With r2SCAN+rVV10, we obtain for NaCu3Te2 [#166] a calculated band gap of 0.63 eV. With r²SCAN, we obtain for BaCu2Se2 [#62] a volume of 21.7 Å³/atom. In experiments on it, the volume is 21.75 Å³/atom (diffraction). With DD-RSH-CAM, we obtain for pyrochlore Er2Ge2O7 (remark: 4f levels left out) a calculated band gap of 6.77 eV. With HSE06, we obtain for ZrSnO3 [R-3] a calculated band gap of 3.17 eV. Calculations on interstitial Co in Hg2Cd2ZnSe5 [I-4m2] with the study of a defect (r2SCAN+rVV10, against HSE06's band edges) yield a defect's formation energy in mid-gap, under the growth that favours it of 0.83 eV and an interstitial's formation energy in mid-gap, from its element of 0.69 eV. With HSE06, we obtain for Ag2ZnSiTe4 [#82] a calculated least direct gap of 1.53 eV and a calculated band gap with spin-orbit coupling of 1.31 eV. With r²SCAN, we obtain for Al15Sn8WO32 [#1] a largest atomic moment of 0.83 μB and a magnetisation of 0.04 T. Calculations on F on O's site in Sn3GeO8 [Immm] with a hydrogen-like model (on r2SCAN's band mass) (remark: a hydrogen-like estimate) yield a defect's donor level, below the conduction-band bottom of 0.02 eV and a defect's deepest level, from the nearer band edge of 0.02 eV. Calculations on KBi5Nb4O18 [#8] with HSE06 yield a volume of 14.1 Å³/atom. Calculations on CrNiB [#62] (no spin) with r²SCAN yield a volume of 8.9 Å³/atom. With HSE06, we obtain for clinoenstatite (MgSiO3) [P21/c] a calculated band gap of 6.73 eV. Experiment gives MgSiO3 (enstatite, Pbca) a band gap of 8.8 eV (300 K, normal-incidence specular reflectance). Calculations on CoNi6Al(113) [#123] with r²SCAN yield a surface energy of 2.37 J/m2. With r²SCAN, we obtain for a dilute O solute in Hf4NbC5 [R-3m] a heat of solution of O on C's site of -4.53 eV, a heat of solution of O on C's site at saturation of 0.19 eV and a change of volume by one atom of O on C's site of -1.1 Å³. With r2SCAN+rVV10, we obtain for ScTaC(0001) [#164] a work function of 3.99 eV. With r²SCAN, we obtain for the (10-11) surface of Ba3CoN3 [P63/m] a work function of 2.00 eV. Calculations on the (111) surface of TaAl3 [Pm-3m] with r²SCAN yield a surface energy of 0.84 J/m2. Calculations on NiOsSb4 [#4] with r²SCAN yield a formation energy of -0.10 eV/atom. With a hydrogen-like model (on r2SCAN's band mass), we obtain for the point defect Br_i in CuGaOS [#14] (remark: a hydrogen-like estimate) a defect's acceptor level, above the valence-band top of 0.13 eV and a defect's deepest level, from the nearer band edge of 0.13 eV. Calculations on defect chalcopyrite CdIn2Te4(100) with r2SCAN+rVV10 yield a surface energy of 0.50 J/m2. With r2SCAN+U, we obtain for Sr11CaCo6Si12O42 [#1] a magnetic moment of 0.00 μB/atom. Calculations on SnNbO4 [#8] (against: water) with G₀W₀@r2SCAN yield a calculated band gap by G0W0 of 2.39 eV. Calculations on NdPdSn [#189] with BEEF-vdW yield a density of 8.58 g/cm³ and a states at Fermi level of 0.37 per eV per atom. Calculations on Sc3TeSe(001) [#11] with r²SCAN yield a surface energy of 0.69 J/m2. Calculations on Ti6ZnGa(0001) [#187] with learned potential, on a structure that it relaxed and DFT didn't yield an adsorption energy of CO by a learned potential, on a structure that it relaxed and DFT didn't of -3.07 eV. With r²SCAN, we obtain for Zr3Al2N(221) [#213] a surface energy of 1.84 J/m2. With r²SCAN, we obtain for ZnAl2O4 spinel a volume of 9.4 Å³/atom. Experimentally, it has a volume of 9.44 Å³/atom (diffraction). Calculations on Sc3GaO6(111) [#206] with r²SCAN yield an ionization potential of 6.48 eV. Calculations on Y7ScZr8N16 [P-1] with r²SCAN yield a magnetic moment of 0.00 μB/atom. Calculations on N on O's site in zircon-type ScVO4 [I41/amd] with r2SCAN, against HSE06's band edges yield a defect's classical barrier to capture of 0.53 eV and a peak energy of the acceptor's emission of 1.34 eV. Calculations on LaNi3Ge2(10-14) [#194] with r²SCAN yield an adsorption energy of whole H2 in r2SCAN of -0.38 eV. Calculations on the point defect Ni_i in D022 TiAl3 with r²SCAN yield a binding energy of one added Ni atom of -0.23 eV, a volume that one added Ni atom takes up of 14.5 Å³ and a change of the cell's net moment with one Ni atom added of 0.00 μB. Calculations on the (01-12) surface of NiPtO2 [R-3m] with r²SCAN yield an adsorption energy of H2O by r2SCAN of -0.64 eV, an adsorption energy of NH3 by r2SCAN of -0.94 eV and an adsorption energy of H2O less that of NH3 by r2SCAN of 0.30 eV.